Simulation summary

## SeSn2Te, sheet
GW (G0W0 from r²SCAN) results
calculated direct gap Eg,dir: 1.084 eV

## CaCo4Mg [F-43m, no. 216]
LDA results
net spin moment: 0.78 μB per atom

## silicon monotelluride (SiTe) [P63mc, no. 186]
vdW-DF results
energy per atom referenced to the Cmc21 structure: 357.3 meV atom⁻¹

## Mg5PbSe4Te2 [P3m1, no. 156]
EV93 results
electron effective mass: 1.00 m_0

## NbO8Ti2V [Cmm2, no. 35]
SCAN results
remark: doubtful: it includes the strain energy of another functional's geometry
formation energy: -3.14 eV/atom

## CoO2Pd delafossite
r2SCAN results
electronic DOS in a window of about ±0.2 eV centered on the Fermi energy: 0.133 states/eV per atom

## CuZn5 [Cmmm], on the lattice of AgZn5
r2SCAN results
reflectivity R(λ = 589 nm): 88.24 %
refractive index at a wavelength of 589 nm: 0.963
optical constant k at λ = 589 nm: 5.376
refractive index at a wavelength of 193 nm: 0.384
optical constant k at λ = 193 nm: 1.846

## CoCu6Nb2Ti [P4mm, no. 99]
AM05 results
electronic DOS in a window of about ±0.2 eV centered on the Fermi energy: 0.786 states/eV per atom

## C3GeSi2 [Cm, no. 8]
r2SCAN results
mean atomic volume: 10.8 Å³ per atom

## CaC4O4 [I41/amd]
BEEF-vdW results
calculated direct gap Eg,dir: 3.953 eV

## hexagonal zirconium monoxide
PET-MAD-S 1.6 (machine-learned potential) results
mean atomic volume: 13.0 Å³ per atom
measured: ZrO (Fm-3m): volume 12.33 Å³/atom (diffraction)

## alpha-Ti [P63/mmc]
LDA results
electronic DOS in a window of about ±0.2 eV centered on the Fermi energy: 1.139 states/eV per atom
mean Fermi velocity ⟨vF⟩: 2.695 10⁵ m/s

## Br6Ni2Zn [P-31m, no. 162]
r²SCAN+rVV10 results
net spin moment: 0.44 μB per atom

## CaHg3Mg2O6 [C2/m, no. 12]
HSE06 results
remark: doubtful
electron effective mass: 0.50 m_0

## Al7As7InP [Cm, no. 8]
HSE06 results
calculated direct gap Eg,dir: 2.167 eV

## Al4As4GaP [Imm2, no. 44]
HLE17 results
calculated direct gap Eg,dir: 2.174 eV

## Cd2MoZn4 [I4/mmm, no. 139]
HSE06 results
lowest zone-center optical phonon frequency (negative if imaginary): 53.63 cm⁻¹

## CdHgS2 [P21, no. 4]
B3LYP results
remark: doubtful: it includes the strain energy of another functional's geometry
relative energy vs. Pna21 ordering: -0.257 meV atom⁻¹

## Ba2S5SnSr2 [P1, no. 1], P1 site ordering, fraction of unlike pairs = 56%
r2SCAN results
remark: doubtful
directionally averaged hole effective mass (harmonic mean): 0.658 m_0

## AlCTi2 MAX phase [P63/mmc, no. 194], [1-100] axis strained by -3%, remaining dimensions unchanged
SevenNet-0 (machine-learned potential) results
E_strain: 9.565 meV atom⁻¹
applied uniaxial stress (σ > 0 for tension): -7.434 GPa

## Cu15Ir [P-6m2, no. 187]
SevenNet-0 (machine-learned potential) results
formation energy: 0.03 eV/atom

## Au4RhSc5 [P4/mmm, no. 123]
SevenNet-l3i5 (machine-learned potential) results
lowest zone-center optical phonon frequency (negative if imaginary): 30.40 cm⁻¹

## MoReS4 [P-6m2, no. 187], at 0.5 GPa
HLE17 results
net spin moment: 0.15 μB per atom

## C11H8BrN3O [P-1, no. 2]
r²SCAN+rVV10 results
remark: doubtful
directionally averaged hole effective mass (harmonic mean): 2.970 m_0